Compound & Space group & Case & Theory & Remark & Result & expt. \\
\hline
Lu$_2$MgO$_4$ & #139 & - & DFT-PBE & - & computed min. direct gap 3.266 eV & - \\
Mn2BiBr & P3m1 & on the lattice of Mn2BiCl & DFT-r2SCAN & - & maximum atom-resolved spin moment 4.225 Bohr magnetons & - \\
ordered In$_{0.5}$Ga$_{0.5}$N & #31 & ε$_{biax}$ = -1% in the (001) plane & GFN1-xTB (tight binding) & - & V/N 14.7 Å³ per atom & - \\
N$_3$NbTa$_2$ & #174 & - & DFT (LDA) & - & enthalpy of formation -1.57 eV per atom & - \\
CsF$_6$RbZr & #164 & uniaxial strain ∥ [1$\bar{1}$00]: -0.75% & DFT-r2SCAN & - & lattice parameter a 6.245 angstrom; length of lattice vector c 9.747 angstrom; ρ$_{calc}$ 4.252 g cm⁻³; average distance from each atom to its closest neighbor 2.234 angstrom; minimum first-shell distance around Cs 2.997 angstrom; longest Cs bond length in the first coordination shell 3.233 angstrom & - \\
CdCO3 (cadmium(II) carbonate) & #167 & lattice fixed to that of MnCO3 & DFT-PBE & - & incompressibility 165 GPa & CdCO3 (R-3c): bulk modulus = 98 GPa (powder, 295 K, X-ray P-V data to 7.3 GPa) \\
ordered GaTe$_{0.5}$Se$_{0.5}$ & - & sheet & DFT (LDA) & doubtful & ionization potential (IP) 5.64 eV & - \\
CuAu-ordered In$_{0.5}$Ga$_{0.5}$Sb & #115 & - & DFT-PBE & without LO-TO splitting & highest phonon wavenumber at q = 0 (without LO–TO splitting) 195 1/cm & - \\
scandium orthoaluminate perovskite & #62 & uniaxial strain ∥ [001]: -1.5% & DFT-PBEsol & doubtful: the differences between the cells may be largely numerical noise or rounding & electron effective mass m* 2.76 m_0 & - \\
K$_2$Mn$_5$Sn$_3$ & #139 & - & DFT-PBE & - & enthalpy of formation 0.11 eV per atom & - \\
SrTiO$_3$ (strontium titanium trioxide) & #99 & - & MACE-MPA-0 (machine-learned potential) & - & relative total energy (Amm2 phase taken as zero) 0.36 meV/atom & - \\
SiTeZn$_3$ & #47 & - & DFT (LDA) & without LO-TO splitting & highest phonon wavenumber at q = 0 (without LO–TO splitting) 366 1/cm & - \\
ordered Sn$_{0.1}$Ge$_{0.7}$Si$_{0.2}$ & #160 & - & GFN1-xTB (tight binding) & without LO-TO splitting & highest phonon wavenumber at q = 0 (without LO–TO splitting) 315 1/cm & - \\
FeZn$_{13}$ & #12 & ε$_{biax}$ = +2% in the (001) plane & DFT-PBE & - & longest Zn bond length in the first coordination shell 3.165 angstrom; perpendicular strain ε$_⊥$ along the (001) normal -1.764 % & - \\
ordered AlP$_{0.5}$As$_{0.5}$ & #160 & - & DFT-PBE & - & electron effective mass m* 0.32 m_0 & - \\
rock-salt lithium chloride & #225 & uniaxial strain ∥ [111]: -1% & rSCAN & - & computed min. direct gap 7.091 eV & unstrained LiCl (NaCl structure, Fm-3m): band gap = 9.5 eV (approximate value) \\
Sc5BN6 & P3m1 & - & DFT-r2SCAN & - & ρ$_{calc}$ 3.342 g cm⁻³; average distance from each atom to its closest neighbor 1.971 angstrom; lattice parameter a 3.473 angstrom; length of lattice vector c 15.20 angstrom; mean bond length between the Sc site and its 4 nearest neighbours 2.089 angstrom & - \\
CuO$_2$Sc & #156 & - & DFT-HSE06 & - & computed min. direct gap 3.226 eV & CuO2Sc (3-layer polytype, R-3m): optical gap = 3.88 eV (powder, UV-vis absorption spectra) \\
C$_7$GeSi$_6$ & #160 & - & SevenNet-0+D3(BJ) (machine-learned potential) & - & enthalpy of formation -0.22 eV per atom & - \\
GaTe (gallium monotelluride) & - & sheet, biaxial strain ε$_∥$ = +1.2% & DFT-PBE & - & CBM depth below vacuum 3.91 eV & - \\
Co$_3$MoNb$_3$Ru$_5$ & #25 & uniaxial strain ∥ [001]: -1% & DFT (LDA) & - & DOS near E$_F$ (about ±0.4 eV) 1.041 states/eV per atom; strain energy E$_s$ 1.058 meV/atom; uniaxial stress (tension positive) -1.943 GPa & - \\
O$_6$Pb$_2$SnTi & #99 & - & SevenNet-l3i5 (machine-learned potential) & - & elastic tensor component C$_{11}$ 170.2 GPa; elastic tensor component C$_{12}$ 86.88 GPa; elastic tensor component C$_{13}$ 48.93 GPa; elastic tensor component C$_{33}$ 49.01 GPa; elastic tensor component C$_{44}$ -9.91 GPa & - \\
GePbS$_6$Si & #3 & - & SevenNet-l3i5 (machine-learned potential) & - & V/N 33.5 Å³ per atom & - \\
sulvanite-type Cu3TaSe4 & P-43m & +1.6% uniaxial strain along [111] & DFT-PBEsol & - & hole effective mass (harmonic mean over directions) 0.607 m_0; strain energy E$_s$ 0.896 meV/atom; uniaxial stress (tension positive) 0.826 GPa & - \\